Computed values

1. Fe4Pt (I4/m), (110) surface, 13.8 Å film: HISS total magnetic moment per atom 2.56 μB per atom
2. Ti3Ga5 (Pmmm, No. 47), substitutional W on the Ti site (WTi) (next to 8 Ga and 4 Ti), 1 in 12: r2SCAN-L (remark: doubtful: it includes the strain energy of another functional's geometry) substitutional energy 1.24 eV
3. MoCo3Al2(101) slab (P4/mmm, No. 123), 7.9 Å film: v2-sregTM work function Φ 4.22 eV
4. Al3AsSb2(10-10) slab (P63mc, No. 186), 3.7 Å film: GGA-PBEsol surface energy per unit area 0.52 J m⁻²
5. TiCu2Al (P63/mmc, No. 194): PET-OMAD-S (machine-learned potential) second-order elastic constant C44 64.06 GPa, isotropic Poisson ratio (VRH) 0.276, longitudinal acoustic velocity (polycrystalline average) 6.030 km/s, polycrystalline shear wave velocity 3.354 km/s, Debye temperature ΘD from the average sound velocity 464.8 K
6. CdHg2STe2(100) slab (Imm2, No. 44), 8.9 Å film: GGA-PBEsol surface energy per unit area 0.21 J m⁻²
7. Mo4SSe6Te (Pm, No. 6), neutral Mo-site vacancy (VMo) (site 4 of 4), 24-atom cell, from the pure elements: rVV10 (remark: doubtful: the cell, or its vacuum, may be too small for this result) energy of formation 4.35 eV
8. LuMn4Al8 (C2/m), Ni substituting for Al (14-fold site), 1 in 16: GGA-PBEsol DOS within ~0.4 eV of EF 0.761 states/eV per atom
9. Ga2Te5 (I4/m), Cu substituting for Te (4-fold site), 1 in 20: GGA-PBEsol (remark: doubtful) total spin magnetic moment of the cell 0.097 μ_B, maximum site-projected spin moment 0.020 μ_B
10. Cd4ZnHgTe6 (P1): r²SCAN formation energy per atom -0.50 eV/atom
11. 1T-NbSe2 (P-3m1): r2SCAN+D3(BJ) V/N 21.9 Å³ per atom [experiment: NbSe2 (P-6m2): volume 22.24 Å³/atom (diffraction)]
12. AgCuIn2Bi2(110) slab (F222, No. 22), 4.8 Å film: PET-MAD-S 1.6 (machine-learned potential) surface energy per unit area 0.36 J m⁻²
13. β-HgS (F-43m), Ag substituting for Hg, 1 in 27: r2SCAN+D3(BJ) substitutional energy 0.82 eV
14. InAl3N3As (Pm), Ge substituting for As, 1 in 4: GGA-PBEsol DOS within ~0.4 eV of EF 0.123 states/eV per atom
15. RhTeBr (C2/m), sheet, 2 layers: HSE06+D3 calculated minimum vertical band gap 1.884 eV
16. Mg4PtSn (R-3m), In substituting for Mg (10-fold site), 6.25% In: LDA (remark: doubtful: the k-mesh, or the interpolation on it, may be too coarse) DOS within ~0.4 eV of EF 0.366 states/eV per atom